When ScInSe3 in R3m (with the lattice vectors of YInSe3) is calculated with r2SCAN+D3(BJ), the mean nearest-neighbour distance is 2.625 Å and the average of the 6 shortest interatomic distances from the Sc site is 2.767 Å.

We ran r2SCAN on CaInCl3 in R3m and found that its formation enthalpy is -2.01 eV/atom.

We ran SCAN on Sn3S2Se4 in P-3m1 (P-3m1 order with 17% unlike pairs) (remark: doubtful: it includes the strain energy of another functional's geometry) and found that its energy relative to the P-3m1 ordering with 33% unlike pairs is -0.036 meV per atom.

We ran MACE-MPA-0 (machine-learned potential) on Cs3In3As2 in R-3m (remark: without LO-TO splitting) and found that its top zone-centre optical mode is 155 cm⁻¹.

We ran r2SCAN on CsMnOsO6 in P-31m and found that its formation enthalpy is -1.36 eV/atom.

We ran EAM (force field) on Ti3Mo4 in I4/mmm (-1.6% biaxial strain in the (001) plane) and found that its energy difference ΔE with respect to the unstrained lattice is 7.163 meV per atom and its ⟨σ_∥⟩ (tension positive) is -4.321 GPa.

When C20H12F2N4O4 in C2/c (under biaxial strain of +1% in the (100) plane) is calculated with rVV10, the energy difference ΔE with respect to the unstrained lattice is 0.103 meV per atom and the ⟨σ_∥⟩ (tension positive) is 0.201 GPa.

We ran r2SCAN on Ni2CuIn4 in R-3m (with the lattice vectors of Ni2AuIn4) and found that its compression modulus is 67 GPa.

We ran rev-vdW-DF2 on In6TeSe2S3 in P3m1 and found that its average volume per atom is 29.2 Å³/atom.

When InGaAlSb3 in Cm (ε_[001] = -1.5%, uniaxial) is calculated with r2SCAN (remark: without LO-TO splitting), the top zone-centre optical mode is 309 cm⁻¹.

We ran HSE06 on ordered Zn0.4Hg0.6Se0.2Te0.8 in Immm (remark: doubtful: it includes the strain energy of another functional's geometry) and found that its formation enthalpy is -0.15 eV/atom.

When Mg4ZrScFe2Rh8 in I4/mmm is calculated with PET-OMat-S (machine-learned potential), the formation enthalpy is -0.52 eV/atom.

We ran r2SCAN on Hf3Co4Ge4 in Immm and found that its near-Fermi-level density of states (DOS, window half-width ≈ 0.4 eV) is 0.619 states/eV per atom.

When ScIn3AlN5 in Imm2 (+2% biaxial strain in the (001) plane) is calculated with GAM, the energy difference ΔE with respect to the unstrained lattice is 5.052 meV per atom and the ⟨σ_∥⟩ (tension positive) is 2.755 GPa.

When ordered SrSe0.25Te0.75 in Cmmm (ε_[100] = -2.4%, uniaxial) is calculated with GLLB-SC (remark: doubtful), the conduction-band effective mass is 0.37 m_e.

We ran PBEsol on NiPd3Au3Al in C2 and found that its average volume per atom is 14.8 Å³/atom.

We ran PET-MAD-S 1.6 (machine-learned potential) on NiAl2 in C2/m (under biaxial strain of +0.75% in the (100) plane) and found that its energy difference ΔE with respect to the unstrained lattice is 1.165 meV per atom and its ⟨σ_∥⟩ (tension positive) is 1.795 GPa.

We ran r2SCAN on MgGa2SnN4 in Pmm2 and found that its hole conductivity effective mass (directional harmonic mean) is 0.333 m_e.

We ran HSE06 on Sr2MgTe3 in P-3m1 (P3m1 order with 17% unlike pairs) and found that its computed electronic band gap is 1.89 eV.

We ran BEEF-vdW on WSn4C5 in P3m1 and found that its average volume per atom is 15.9 Å³/atom.

When VRuCoAl in P4mm (with the lattice vectors of VRuCoGa) is calculated with PET-OMat-S (machine-learned potential), the compression modulus is 190 GPa.

We ran PBEsol on CaPdAu in Imma (with the lattice vectors of CaPdCu) and found that its near-Fermi-level density of states (DOS, window half-width ≈ 0.2 eV) is 0.271 states/eV per atom.

When ScFe5 in P6/mmm is calculated with PBEsol, the formation enthalpy is -0.08 eV/atom.

When Hg3Zn3Se4Te2 in P3m1 (ε_[0001] = -1.5%, uniaxial) is calculated with r2SCAN, the lattice parameter along the a axis is 4.313 Å, the c is 20.73 Å, the density is 6.806 g cm⁻³, the mean nearest-neighbour distance is 2.540 Å, the minimum first-shell distance around Te is 2.632 Å and the maximum first-shell bond length around tellurium is 2.792 Å.

When RbZn4P3 in R-3m is calculated with HSE06, the computed lowest direct band-gap energy E_dir is 1.315 eV.

When C11H24Cl6Ga2Te2 in P-1 (pressurized to 1 GPa) is calculated with HSE06+D3, the lattice parameter along the a axis is 6.320 Å, the cell length b is 12.19 Å, the c is 14.23 Å, the density is 2.326 g cm⁻³, the mean nearest-neighbour distance is 1.348 Å and the minimum first-shell distance around C is 1.088 Å. When C11H24Cl6Ga2Te2 (P-1) is measured, a = 6.435, b = 13.119, c = 14.261 Å (100 K, X-ray diffraction, on the paper's own axes).

When Zr3Se2 in I4/mmm (at 3 GPa) is calculated with HSE06+D3(BJ), the computed electronic band gap is 0.00 eV.

We ran PBEsol on Ba2ZrS2Te2 in I4/mmm (ε_[001] = -1.5%, uniaxial) and found that its energy difference ΔE with respect to the unstrained lattice is 1.875 meV per atom and its σ_uniaxial (tensile > 0) is -1.294 GPa.

We ran DD-r2SCANH on Cl3F in Cmc21 and found that its computed lowest direct band-gap energy E_dir is 6.713 eV.

When NiTlTe in C2/m (with the lattice vectors of NiTlSe) is calculated with HSE06 (remark: doubtful: it relaxed to a cell whose proportions differ from the given one's by over 8%), the computed electronic band gap is 0.00 eV.

When C2H8FN4O4P in Cc (pressurized to 4.5 GPa) is calculated with DSH, the computed lowest direct band-gap energy E_dir is 8.861 eV.

When Co2PtNi in Pmma is calculated with EAM (force field), the compression modulus is 190 GPa.